Simulation summary

Crystal	Space group	Case	Functional	Remark	Result	experiment
BeAgGaS3	P-1	(100) surface, 14.6 Å film	LDA	-	VBM depth below vacuum 6.44 eV	-
IrCo6	C2/m, #12	-	PBEsol	-	DOS near EF (about ±0.2 eV) 1.346 states/eV per atom; spin polarization near the Fermi level -41.11 %; maximum atom-resolved spin moment 1.684 μ_B	-
IrCu4Al5	P4/m	neutral Al vacancy (8-fold site), 30-atom cell, from the pure elements	PET-MAD-S 1.6 (machine-learned potential)	-	energy of formation 0.64 eV	-
ordered InP0.5As0.5	P-4m2, #115	neutral arsenic-site vacancy, supercell size: 32 atoms	revPBE+D3(BJ)	doubtful: the moment doesn't fit the electron count, so bands are partly filled on this k-mesh	theoretical highest occupied to lowest unoccupied eigenvalue gap 0.000 eV	-
(11-20) Ga2AlP3 surface	P3m1, #156	t_film = 7.8 Å	PBE	-	VBM depth below vacuum 5.51 eV	-
(100) manganese aluminium boride MAB phase surface	Cmmm, #65	t_film = 8.7 Å	PBE	-	DOS near EF (about ±0.2 eV) 0.528 states/eV per atom; spin polarization near the Fermi level 26.95 %; maximum atom-resolved spin moment 2.591 μ_B	-
Al4GeO8	C2/m	(001) surface, 22.7 Å film	PBEsol	-	mean nearest-neighbor separation 1.794 Å; slab thickness between the outermost nuclei 21.91 Å; shortest interatomic distance d_min 1.718 Å	-
Sb2Se3 (diantimony triselenide)	Pnma, #62	isolated sheet, 2-layer slab	PBE+D3(BJ)	-	harmonic average of the effective mass of holes over crystal directions 0.801 m0	-
NiCo2S4 (nickel cobalt sulphide)	I41/amd, #141	neutral sulfur-on-nickel antisite defect, relative to the pure elements, supercell of 28 atoms	MACE-MPA-0 (machine-learned potential)	-	energy of formation 2.46 eV	-
ordered Ge0.25Si0.75O2	C2, #5	gallium at the silicon position (site 1 of 2), substitution level 1/6	r2SCAN	-	M_tot per cell 1 μ_B; maximum atom-resolved spin moment 0.168 μ_B	-
Li4ZnCdCl8	F-43m	-	PBE	-	modulus of rigidity (Hill average) 11.39 GPa; modulus of elasticity (Hill average) 30.35 GPa; highest Γ-point phonon frequency of the simulation cell 335.7 cm⁻¹; energy relative to the composition-weighted average of Li2ZnCl4 and Li2CdCl4 in their I41/amd forms 3.491 meV atom⁻¹; ν (Hill average) 0.332; longitudinal acoustic velocity (polycrystalline average) 4.085 km/s	-
TaVRu2	P4/mmm, #123	-	PET-MAD-S 1.6 (machine-learned potential)	without LO-TO splitting	highest optical phonon frequency at Γ 287 cm⁻¹	-
NbPt2Al3	Pmc21, #26	-	PBE	without LO-TO splitting	highest optical phonon frequency at Γ 381 cm⁻¹	-
(001) MoPt2-type VNi2 surface	-	t_film = 7.5 Å	r2SCAN	-	work function φ 4.95 eV	-
SrZrO2	R3m, #160	-	MACE-MPA-0 (machine-learned potential)	-	lowest optical phonon frequency at Γ (imaginary shown as negative) 96.94 cm⁻¹	-
MgMn	Pm-3m, #221	copper at the manganese position, substitution level 1/16	optB88-vdW	doubtful: it includes the strain energy of another functional's geometry	substitution energy E_sub -0.69 eV	-
monoclinic tungsten diphosphide	-	-	MACE-MPA-0 (machine-learned potential)	-	formation energy from the elements -0.39 eV/atom	-
Au	Fm-3m	-	PBE	-	V/N 17.9 Å^3/atom	volume = 16.88 Å³/atom (293 K, diffraction)
Cu2O	Pn-3m	(111) surface, 7.3 Å film	PBE+D3	-	electron affinity χ 4.31 eV	Cu2O (Pn-3m): electron affinity = 3.1 eV (approximate value)
ordered CdS0.5Se0.5	P3m1, #156	phosphorus at the sulfur position, substitution level 1/9	SevenNet-l3i5 (machine-learned potential)	-	substitution energy E_sub 1.58 eV	-
(11-20) CdMnSeTe surface	R3m, #160	t_film = 8.7 Å	PBE	not the ground state	VBM depth below vacuum 4.71 eV	-
(010) CoNiGeSi surface	Pmc21, #26	t_film = 17.5 Å	LDA	-	DOS near EF (about ±0.2 eV) 0.362 states/eV per atom	-
rutile VO2	P42/mnm	-	PBEsol	doubtful	formation energy from the elements -2.36 eV/atom	formation enthalpy = -713 kJ/mol (tetragonal)
MgCu2ZrC2	P4/mmm, #123	-	PBE	-	unit-cell parameter a 4.626 Å; lattice constant c 3.795 Å	-